DFT results

## BiInTe (Pnma)
r2SCAN results
E<sub>form</sub>: -0.33 eV/atom

## Ho$_{2}$CoAl$_{8}$ (No. 123)
r2SCAN results
remark: 4f moments left out
net spin moment: 0.00 Bohr magnetons per atom

## MgO<sub>3</sub>Sn (R3c, No. 161)
r2SCAN results
volumetric mass density: 5.70 g/cm^3
formation energy ΔE<sub>cp</sub> relative to the most competing phases: 6 meV atom⁻¹
atomisation energy per atom: 5.01 eV/atom

## IrMn<sub>3</sub>Ta<sub>2</sub> (R-3m, No. 166)
r2SCAN results
stabilisation energy of non-collinear magnetic order with respect to the lowest-energy collinear order: 12.3 meV per magnetic atom
energy lowering due to spin noncollinearity with the structure frozen: 24.8 meV per magnetic atom
E(lowest coplanar or collinear) − E(noncoplanar): 0.0 meV per magnetic atom
energy gain of the lowest magnetic state found (collinear or noncollinear) over the trial's own order: 12.3 meV per magnetic atom
angle between moments on the nearest non-collinearly aligned neighbours: 120 °
net moment per magnetic atom from an unconstrained noncollinear calculation: 0.00 Bohr magnetons

## Ag<sub>2</sub>CaIn (Fm-3m, No. 225)
r2SCAN results
shear modulus μ: 20 GPa
Young modulus: 53 GPa

## Ba<sub>3</sub>NSn (Imma, No. 74)
r2SCAN results
net spin moment: 0.03 Bohr magnetons per atom

## C15 Co<sub>2</sub>Nb (Fd-3m, No. 227)
r2SCAN results
net spin moment: 1.11 Bohr magnetons per atom

## chalcopyrite BeGeP<sub>2</sub>, (110) slab
the study of adsorption in HSE06 (starting from r2SCAN+rVV10's structures) results
HSE06 adsorption energy of H: -0.52 eV

## GeMnNa<sub>2</sub>O<sub>4</sub> (Pc, No. 7)
r2SCAN+U results
bulk modulus: 73 GPa

## As<sub>2</sub>BaCa<sub>2</sub>O<sub>8</sub> (C2/c, No. 15)
r2SCAN+rVV10 results
net spin moment: 0.00 Bohr magnetons per atom

## Mn<sub>2</sub>RhTi<sub>3</sub> (P-3m1, No. 164), (0001) slab
r2SCAN results
surface formation energy: 2.35 J m-2

## U2Tc (Cmmm)
r2SCAN results
largest site-resolved magnetic moment: 1.33 Bohr magnetons
magnetization: 0.06 T
absolute spin polarisation at the Fermi level: 9 %
FM stabilisation energy against the most favourable competing order: -4 meV per magnetic atom

## ordered Sn<sub>0.25</sub>Ge<sub>0.5</sub>Si<sub>0.25</sub> (I-42d, No. 122)
r2SCAN+rVV10 results
volume per atom: 24.4 Å3/atom

## CGaTa<sub>2</sub> MAX phase
r2SCAN results
volume per atom: 14.2 Å3/atom

## Co<sub>6</sub>Fe (R-3m, No. 166)
r2SCAN results
volume per atom: 11.1 Å3/atom

## Ta<sub>2</sub>Te<sub>3</sub> (P6<sub>3</sub>/mmc, No. 194), (0001) slab
r2SCAN+rVV10 results
E<sub>vac</sub> − E<sub>F</sub>: 4.37 eV

## BaEr<sub>2</sub>Te<sub>4</sub> (Pnma, No. 62), (111) slab
r2SCAN+rVV10 results
surface formation energy: 0.72 J m-2

## Bi3GaO6 (Cmc21)
an optimally tuned hybrid (PBE-based, with a spin-orbit correction) results
computed direct–fundamental bandgap difference (optimally tuned hybrid functional): 0.13 eV

## ordered Hf<sub>0.2</sub>Zr<sub>0.8</sub>N (R-3m, No. 166), (01-12) slab
r2SCAN results
remark: on (01−12), next to Zr
DFT-r2SCAN reaction barrier for CH<sub>4</sub> dissociation starting from the free molecule and clean surface: 0.778 eV
CH<sub>4</sub> dissociation barrier relative to the adsorbed molecule at the r2SCAN level: 0.97 eV
r2SCAN transition-state energy for CH<sub>4</sub> dissociation: 0.78 eV
r2SCAN dissociative adsorption energy of CH<sub>4</sub> (adjacent fragments): -1.71 eV

## BaAu2As4 (Fddd), (012) surface
r2SCAN results
surface formation energy: 0.54 J m-2

## zircon-type BiO<sub>4</sub>V
HSE06 with spin-orbit coupling where it matters, over all directions results
CBM effective mass: 1.37 m₀

## CdInSbTe (R3m)
HSE06 results
computed smallest direct band-gap energy E<sub>g</sub>,dir: 0.73 eV

## AlNb (Cmmm, No. 65), (100) slab
r2SCAN results
E<sub>vac</sub> − E<sub>F</sub>: 4.05 eV

## CHf<sub>4</sub>N<sub>3</sub> (R-3m, No. 166), interstitial H (H<sub>i</sub>)
r2SCAN results
E<sub>bind</sub> (single H interstitial): -1.40 eV
volume change on inserting one H atom: 3.3 Å3
ΔM<sub>tot</sub> of the cell on adding one H atom: 0.00 Bohr magnetons

## Ca<sub>4</sub>N<sub>4</sub>Zr (P-1, No. 2)
QSGW results
computed energy gap: 3.14 eV

## CoNi<sub>3</sub>O<sub>6</sub> (R-3, No. 148), (01-18) slab
r2SCAN results
surface formation energy: 1.45 J m-2

## MoNb<sub>3</sub> (Pm-3n, No. 223)
r2SCAN results
net spin moment: 0.00 Bohr magnetons per atom

## Al<sub>5</sub>Lu<sub>3</sub>O<sub>12</sub> garnet
HSE06 results
computed energy gap: 6.64 eV
lab value: optical gap = 7.5 eV (garnet, Ce3+-activated phosphor host)

## Y7Mn8TiTe8O48 (P-1)
r2SCAN+U results
volumetric mass density: 5.44 g/cm^3
formation energy ΔE<sub>cp</sub> relative to the most competing phases: 26 meV atom⁻¹

## ν-DyBO3 (P-1), interstitial H
derived from the study of a defect (r2SCAN, against HSE06's band edges), and from the study of self-trapping (r2SCAN, with the carrier's self-interaction removed) results
reaction energy for replacement of a hole by a proton: -1.32 eV

## cubic BaSnO3 (Pm-3m)
r2SCAN results
shear modulus μ: 103 GPa
Young modulus: 253 GPa
lab value: shear modulus = 99.9 GPa (polycrystal, 95% dense, ultrasonic pulse-echo), Young's modulus = 244 GPa (cubic, ceramic, 298 K, about 95% dense)

## orthorhombic C<sub>3</sub>Cr<sub>7</sub>, (001) slab, no spin
PBEsol results
surface formation energy: 3.29 J m-2